Calculated properties

MgIn<sub>2</sub>Se<sub>4</sub> in R-3m, #166 by GW (G₀W₀@r2SCAN) => calculated bandgap energy 1.74 eV
tetragonal perovskite BaTiO<sub>3</sub> by HSE06 => calculated bandgap energy 3.32 eV [measured: band gap = 3.1 eV (powder, diffuse reflectance)]
Na<sub>2</sub>MgCl<sub>4</sub> in Pbam, #55 by HSE06 => calculated bandgap energy 6.40 eV
K<sub>2</sub>Tl<sub>2</sub>Ni<sub>3</sub>Cl<sub>10</sub> in C2/m, #12 by r2SCAN+U => calculated bandgap energy 3.10 eV
PaSiN<sub>3</sub> in Pnma, #62 by HSE06 => calculated bandgap energy 2.48 eV
CsSH in P4mm, #99 by r²SCAN => calculated bandgap energy 3.34 eV
LiBeCl<sub>3</sub> in C2, #5 by r²SCAN => calculated bandgap energy 7.02 eV
AgBiOS in P4/nmm by HSE06 => calculated bandgap energy 1.40 eV [measured: band gap = 1.5 eV (tetragonal ZrSiCuAs type, powder, diffuse reflectance UV-Vis)]